When Cr$_{2}$Si (space group P-62m) (no spin) is calculated with r²SCAN, the E$_{f}$ is 0.1 eV per atom. We ran r²SCAN on NiTi2NbN5 (space group P-6m2) and found that its E$_{f}$ is -0.9 eV per atom. We ran r2SCAN+U on GeIn$_{2}$NiO$_{6}$ (space group P-3c1) and found that its E$_{f}$ is -1.6 eV per atom. We ran r2SCAN+rVV10 on GeIrF8 (space group P-31m) and found that its E$_{f}$ is -2.1 eV per atom. When mackinawite (iron(II) sulfide) (space group P4/nmm) is calculated with r²SCAN, the E$_{f}$ is -0.6 eV per atom. When FeS (α, P-62c) is measured, the formation enthalpy is -95.1 kJ/mol. We ran r2SCAN+rVV10 on AuCoSe$_{2}$ (space group R-3m) and found that its E$_{f}$ is -0.2 eV per atom. When Hf$_{2}$Ta$_{4}$VW$_{6}$ (space group Cm) is calculated with r²SCAN, the E$_{f}$ is -0.1 eV per atom. We ran r²SCAN on AgTiNS (space group Pmn21) and found that its E$_{f}$ is -1.1 eV per atom. When Ni$_{3}$PdPt$_{2}$ (space group P4/mmm) is calculated with r²SCAN, the E$_{f}$ is -0.1 eV per atom. We ran r²SCAN on sodium niobate (space group Pna2$_{1}$) and found that its E$_{f}$ is -2.7 eV per atom. Experiment gives NaNbO3 (orthorhombic perovskite, Pbcm) a formation enthalpy of -1299 kJ/mol (powder, 298 K, oxide melt solution calorimetry with thermochemical cycle). When YBiO (space group R-3m) is calculated with r2SCAN+rVV10, the E$_{f}$ is -2.3 eV per atom. When Sn2SiO6 (space group P21212) is calculated with r²SCAN, the E$_{f}$ is -2.2 eV per atom. When Ag$_{2}$CaO$_{5}$Y$_{2}$ (space group Immm) is calculated with r²SCAN, the E$_{f}$ is -2.5 eV per atom. We ran r2SCAN+rVV10 on Cu5AgP2 (space group P4/mmm) and found that its E$_{f}$ is 0.1 eV per atom. We ran r2SCAN+rVV10 on chalcopyrite-ordered GaSb$_{0.5}$As$_{0.5}$ and found that its E$_{f}$ is -0.3 eV per atom. We ran r²SCAN on Co$_{8}$Fe$_{7}$Sn (space group R-3m) and found that its E$_{f}$ is -0.2 eV per atom. When GaO$_{6}$SbTi (space group Fdd2) is calculated with r2SCAN+rVV10, the E$_{f}$ is -2.3 eV per atom. When MnAlZrO5 (space group Cc) is calculated with r2SCAN+U, the E$_{f}$ is -3.0 eV per atom. We ran r²SCAN on BMgTi$_{3}$ (space group Pm-3m) and found that its E$_{f}$ is -0.1 eV per atom. When O$_{6}$SiTi$_{2}$ (space group P4$_{2}$/mnm) is calculated with r²SCAN, the E$_{f}$ is -3.1 eV per atom. When AlAuSi$_{2}$ (space group C2/m) is calculated with r²SCAN, the E$_{f}$ is -0.2 eV per atom. We ran r²SCAN on CCrMo (space group Pna2$_{1}$) and found that its E$_{f}$ is 0.0 eV per atom. When Au4ZrO4 (space group P1) is calculated with r²SCAN, the E$_{f}$ is -1.2 eV per atom. We ran r2SCAN+U+rVV10 on AlCu$_{2}$FeO$_{7}$Rh$_{2}$ (space group R3m) and found that its E$_{f}$ is -1.4 eV per atom. When N$_{3}$Nb$_{2}$V (space group P-62m) is calculated with r²SCAN, the E$_{f}$ is -1.3 eV per atom. We ran r²SCAN on KNbF6 (space group Fm-3m) and found that its E$_{f}$ is -3.4 eV per atom. When CrF$_{8}$Ti (space group P-1) is calculated with r2SCAN+U+rVV10, the E$_{f}$ is -3.1 eV per atom. When CsBiMoSe5 (space group P1) is calculated with r²SCAN, the E$_{f}$ is -0.7 eV per atom. When BrO$_{6}$P$_{2}$Pm (space group C2/m) is calculated with r2SCAN+rVV10, the E$_{f}$ is -2.6 eV per atom. We ran r2SCAN+rVV10 on As$_{3}$S$_{6}$Sc (space group P-1) and found that its E$_{f}$ is -0.6 eV per atom. When ScNi4P2 (space group Cmmm) is calculated with r²SCAN, the E$_{f}$ is -0.7 eV per atom. We ran r²SCAN on FeCo2Al8 (space group Immm) and found that its E$_{f}$ is -0.3 eV per atom.